Calculated properties

* GeSc₄Te₇ in P3̄m1, #164: DFT-LDA calculated smallest valence-to-conduction band gap at the same k-point 0.975 eV
* Cs₂ZnBr₄ in Pnma, #62, +1.5% uniaxial deformation along [010], cell otherwise fixed: HSE06@PBE calculated smallest valence-to-conduction band gap at the same k-point 5.103 eV
* ZrHfO4 in Pmc21: PBE+rVV10L calculated smallest valence-to-conduction band gap at the same k-point 4.445 eV
* CsBr in Fm3̄m, #225, fixed CsI cell: HSE06@PBE calculated smallest valence-to-conduction band gap at the same k-point 5.140 eV [experimental value: unstrained CsBr (CsCl type, Pm-3m): band gap 7.3 eV (mostly low-temperature values)]
* ZnSe in P6₃mc, #186, fixed ZnS cell: PBE0@PBE calculated smallest valence-to-conduction band gap at the same k-point 3.681 eV [experimental value: unstrained ZnSe (wurtzite, P63mc): band gap 2.8 eV (300 K, direct)]
* Sb2Ge3O9, sheet, +1.5% uniaxial strain in its plane, at right angles to a shortest lattice vector, other dimensions held: r²SCAN calculated smallest valence-to-conduction band gap at the same k-point 4.675 eV
* C₃Si₂ in R3m, #160, -1% (112̄0) biaxial strain: DFT-LDA calculated smallest valence-to-conduction band gap at the same k-point 1.942 eV
* PtSe₂, free-standing 2D crystal: HSE calculated smallest valence-to-conduction band gap at the same k-point 2.261 eV
* CaMg₂Bi₂ in P3̄m1, #164: GW (G0W0@PBE) calculated smallest valence-to-conduction band gap at the same k-point 1.153 eV
* BiSeCl in Pnma: r2SCAN+D4 calculated smallest valence-to-conduction band gap at the same k-point 2.046 eV
* Na₂Zn₂CSe in P4mm, #99, +2.4% uniaxial strain parallel to [001]: RPBE+D3 calculated smallest valence-to-conduction band gap at the same k-point 0.723 eV
* Ag2TaNbO6 in R-3: HSE06@PBE calculated smallest valence-to-conduction band gap at the same k-point 3.647 eV
* CuBr in P6₃mc, #186, fixed CuCl cell: r²SCAN calculated smallest valence-to-conduction band gap at the same k-point 1.321 eV [experimental value: unstrained CuBr (F-43m): band gap 3.0 eV (approximate)]
* InGa₃O₆ in R3, #146, +3% (0001) biaxial strain: HSE06@PBE calculated smallest valence-to-conduction band gap at the same k-point 3.615 eV [experimental value: In0.5Ga1.5O3 (alloy, monoclinic beta-Ga2O3 type (dominant), C2/m): band gap 4.55 eV (film)]
* tetragonal perovskite SrHfO₃: AM05 calculated smallest valence-to-conduction band gap at the same k-point 4.064 eV [experimental value: SrHfO3 (Pnma): band gap 6.1 eV (film, spectroscopic ellipsometry)]
* InLu₃O₆ in Pm, #6: rSCAN calculated smallest valence-to-conduction band gap at the same k-point 2.584 eV
* WMoO₆, free-standing 2D crystal, strained +1% along both in-plane axes: HSE calculated smallest valence-to-conduction band gap at the same k-point 3.709 eV
* Rb2NaBiF6 in P4/mmm, on the lattice of Cs2NaBiF6: AM05 calculated smallest valence-to-conduction band gap at the same k-point 3.376 eV
* ScIn4Al3N8 in Pm, on the lattice of ScGa4Al3N8: r²SCAN calculated smallest valence-to-conduction band gap at the same k-point 1.701 eV
* CdSn₅O₆, free-standing 2D crystal, fixed MgSn₅O₆ cell: GGA-PBE calculated smallest valence-to-conduction band gap at the same k-point 1.803 eV
* CdMgSSe in P3m1, #156, +1.5% (0001) biaxial strain: HSE06@PBE calculated smallest valence-to-conduction band gap at the same k-point 2.405 eV
* GaB3N2P2 in Pmm2: PW91 calculated smallest valence-to-conduction band gap at the same k-point 1.455 eV
* MnPSe₃ in C2, #5: rev-vdW-DF2 calculated smallest valence-to-conduction band gap at the same k-point 0.364 eV [experimental value: MnPSe3 (R-3): band gap 2.29 eV (295 K, optical transmission)]
* WMoS₄, free-standing 2D crystal, +3.2% uniaxial strain along the shortest lattice vector: HSE06@PBE calculated smallest valence-to-conduction band gap at the same k-point 2.233 eV
* CaCl2-type CaBr2 in Pnnm: PW91 calculated smallest valence-to-conduction band gap at the same k-point 4.556 eV
* Ge₃Cl₈ in P2₁/c, #14: HSE06@PBE calculated smallest valence-to-conduction band gap at the same k-point 2.457 eV
* Ge₅Si₃ in Amm2, #38, at 5 GPa: GGA-PBEsol calculated smallest valence-to-conduction band gap at the same k-point 0.360 eV
* GeSiN₂O in P2₁, #4, -2% (100) biaxial strain: PBE0@PBE calculated smallest valence-to-conduction band gap at the same k-point 6.176 eV
* Sn2GeCdO4, sheet, on the lattice of Sn2GeZnO4: HSE06@PBE calculated smallest valence-to-conduction band gap at the same k-point 2.034 eV
* GeSi₃O₈ in Cmmm, #65: DFT-LDA calculated smallest valence-to-conduction band gap at the same k-point 3.795 eV
* Ba₂TiSnO₆ in P4/mmm, #123: HSE calculated smallest valence-to-conduction band gap at the same k-point 3.466 eV
* Ga3PAs2 in P63mc, +1.6% biaxial strain in the (10-10) plane: GGA-PBEsol calculated smallest valence-to-conduction band gap at the same k-point 0.469 eV